First-principles data

WC predicts that Al3SiCP2N in Pm (Pm-ordered, unlike-pair fraction 46%) has a density of electronic states g(E) within roughly 0.4 eV on either side of the Fermi level of 0.055 states/eV per atom.

DFT-HSE06 gives C6H8Cl2N2Pd in P2/c a calculated minimum direct energy gap of 2.947 eV.

PBEsol+DMFT gives Mn4SnC2As in P-6m2 (remark: not the ground state) a largest lasting magnetic moment of any d shell in the paramagnetic regime of 1.407 μB, a maximum instantaneous local moment of a d shell of 2.303 μB and an effective mass enhancement of 2.948.

DFT-HSE06 gives Ac2CrAlO6 in P4/mmm (remark: not the ground state) a unit-cell edge length a of 5.489 Å, a cell parameter along the c axis of 3.901 Å, a calculated density of 8.885 g/cm3 and a mean nearest-neighbour distance of 2.086 Å.

HSE12 gives Y2AlSi in Amm2 a calculated band gap of 0.00 eV.

DFT-r2SCAN predicts that Pd2CuIn in P4/mmm (+1% biaxial strain parallel to (110)) has a unit-cell edge length a of 4.064 Å, a cell parameter along the c axis of 3.732 Å, a calculated density of 10.54 g/cm3, a mean nearest-neighbour distance of 2.759 Å, a min. Pd–1NN distance of 2.759 Å and a maximum first-shell bond length around palladium of 2.901 Å.

rSCAN predicts that SrPdBi2O6 in R3 has an enthalpy of formation of -1.40 eV per atom.

In the lab, unstrained Cd2ZnSe3 (alloy, P63mc) shows a band gap of 1.99 eV (295 K, photoluminescence). DFT-HSE06 gives Cd2ZnSe3 in P3m1 (at the lattice parameters of Cd2ZnS3) a calculated band gap of 1.94 eV.

r2SCAN+D3(BJ) gives PtNb2S4Se2 in C2/m (-2.4% biaxial strain parallel to (010)) a unit-cell edge length a of 11.88 Å, a b lattice parameter of 3.330 Å, a cell parameter along the c axis of 9.698 Å, a calculated density of 6.370 g/cm3, a mean nearest-neighbour distance of 2.414 Å and a min. S–1NN distance of 2.308 Å.

Experimentally, SiO2 (amorphous) has an electron mass of 0.5 m_e (film, tunnelling effective mass, thermally grown thin oxide, Fowler-Nordheim tunnelling). GLLB-SC predicts that SiO2 in Cc has an average electron effective mass of 0.61 m_e.

r2SCAN0 predicts that Cd2Be2SSe3 in P3m1 has a calculated band gap of 3.15 eV.

DFT-PBEsol predicts that Cs3SO4Cl in P-43m (remark: doubtful) has a direction-averaged hole mass mh (harmonic mean) of 4.746 m_e.

PET-OMat-S (machine-learned potential) predicts that MgScAg2 in P4/mmm has an enthalpy of formation of -0.27 eV per atom.

GW (G0W0 from r2SCAN) predicts that Mg2ZnSe2Te in I-4m2 has a calculated minimum direct energy gap of 3.273 eV.

DFT-HSE06 predicts that SrSc2HfO6 in R-3 has a calculated density of 5.364 g/cm3, a mean nearest-neighbour distance of 2.092 Å, a unit-cell edge length a of 5.674 Å, a cell parameter along the c axis of 15.06 Å and a mean Sc-site bond distance (CN = 6) of 2.161 Å.

DFT-HSE06 gives TiV4Cr in F-43m a lowest q = 0 optical phonon frequency ν_opt (minus sign if imaginary) of -70.68 1/cm.

mTASK gives Ti4NiGaN2 in P-6m2 ([1-100] axis strained uniaxially by -1.5%) a density of electronic states g(E) within roughly 0.2 eV on either side of the Fermi level of 0.566 states/eV per atom.

PET-MAD-S 1.6 (machine-learned potential) predicts that Ga2As2Se3Te3 in P2/m has a mean atomic volume of 26.2 Å^3/atom.

DFT-PBEsol predicts that Cd2OTe in I-42d (-1.5% biaxial strain in the (100) plane) has a calculated band gap of 0.00 eV.

DFT-PBEsol gives Cu2Co2PtAl5 in C2/m an enthalpy of formation of -0.53 eV per atom.

DFT-r2SCAN predicts that mawsonite Cu6Fe2SnS8 (+3% biaxial strain parallel to (001)) (remark: not the ground state) has a lattice strain Δd/d0 of the (001) planes of -3.396 %.

r2SCAN+D3(BJ) gives C12H4Sb2Se2 in P-1 an enthalpy of formation of 0.42 eV per atom.

DFT-HSE06 predicts that Ga3In4As4Sb3 in R3m (+2% biaxial strain parallel to (0001)) has a calculated minimum direct energy gap of 0.229 eV.

vdW-DF3-opt2 gives Hf5Sb4 in P63/mcm an enthalpy of formation of -0.45 eV per atom.